Computed values

formula & space group & system & theory & remark & result & experiment \\
\hline
CuSe & P4/nmm & - & PBE+D3(BJ) & - & DOS near E_F (about ±0.2 eV) 0.680 states/eV per atom; average band velocity magnitude at E_F 4.740 10⁵ m/s; energy difference ΔE with respect to the P63/mmc phase 23.83 meV per atom & - \\
ordered AlP₀.₈As₀.₂ & R3m & - & SevenNet-l3i5+D3(BJ) (machine-learned potential) & - & stiffness matrix element C44 33.82 GPa & - \\
ISe₈V₂ & I422 & - & PET-OMat-S (machine-learned potential) & - & modulus of rigidity (Hill average) 5.59 GPa; Young's modulus E in the Hill approximation 14.65 GPa; stiffness matrix element C11 16.58 GPa; stiffness matrix element C12 8.86 GPa; stiffness matrix element C13 4.23 GPa; stiffness matrix element C33 60.03 GPa & - \\
Pt₆STe₅ & Cm & - & PBEsol & - & shortest S nearest-neighbour distance 2.342 Å; longest S bond length in the first coordination shell 2.345 Å & - \\
ordered In₀.₅Ga₀.₅S & - & free-standing 2D crystal, +1% biaxial strain in its plane & PBEsol & - & mean NN distance 2.442 Å; out-of-plane distance between the outermost atoms 4.887 Å; shortest Ga nearest-neighbour distance 2.393 Å; longest Ga bond length in the first coordination shell 2.608 Å & - \\
AlB₅N₆ & R3 & +1% uniaxial strain along [0001] & PET-MAD-S 1.6 (machine-learned potential) & - & energy difference ΔE with respect to the unstrained lattice 1.360 meV per atom; σ (uniaxial, tension positive) 6.600 GPa & - \\
Co₃GeS₂Sn & R3̄m & - & PBEsol & - & DOS near E_F (about ±0.2 eV) 0.598 states/eV per atom; spin polarization P close to the Fermi level 10.32 %; maximum local spin moment 0.171 μB & - \\
L10 NiFe & P4/mmm & -4.5% biaxial strain in the (001) plane, other dimensions held & r2SCAN & - & magnetic moment 1.66 μB per atom & unstrained NiFe (alloy, Fm-3m): saturation moment per atom = 1.64 μB (magnetic induction) \\
VWN2 & Pmm2 & -2.4% uniaxial strain along [001], other dimensions held & r2SCAN & - & DOS near E_F (about ±0.2 eV) 0.450 states/eV per atom; average band velocity magnitude at E_F 4.174 10⁵ m/s; energy difference ΔE with respect to the unstrained lattice 12.31 meV per atom; σ (uniaxial, tension positive) -17.52 GPa & - \\
Li₂O₈SeV₃ & R3̄m & - & r2SCAN & - & magnetic moment 0.36 μB per atom & - \\
ordered Hf₀.₅Zr₀.₅N & P3̄m1 & - & r2SCAN & - & DOS near E_F (about ±0.4 eV) 0.242 states/eV per atom & - \\
MgCo3O4 & Amm2 & - & PET-OMat-S (machine-learned potential) & not the ground state; without LO-TO splitting & ω_max(Γ) 561 cm^-1 & - \\
ordered Sn₃P₀.₅As₁.₅ & R3̄m & on the lattice of Cd6PAs3 & PBEsol & doubtful & DOS near E_F (about ±0.2 eV) 0.349 states/eV per atom & - \\
CsCl-type CsBr & Pm-3m & - & LDA & - & volume per atom 36.0 A^3/atom & - \\
AsBiGa₂ & P4̄m2 & - & PBEsol & doubtful: the cell is unstable against strain in DFT & stiffness matrix element C11 42.57 GPa; stiffness matrix element C12 76.03 GPa; stiffness matrix element C13 37.76 GPa; stiffness matrix element C33 74.21 GPa; stiffness matrix element C44 19.99 GPa; modulus of rigidity (Hill average) 23.72 GPa & - \\
B₂LaO₆Sc & R3̄ & +0.75% uniaxial strain along [11-20] & PBEsol & doubtful & hole eff. mass (directional harmonic avg.) 1.799 m_0 & - \\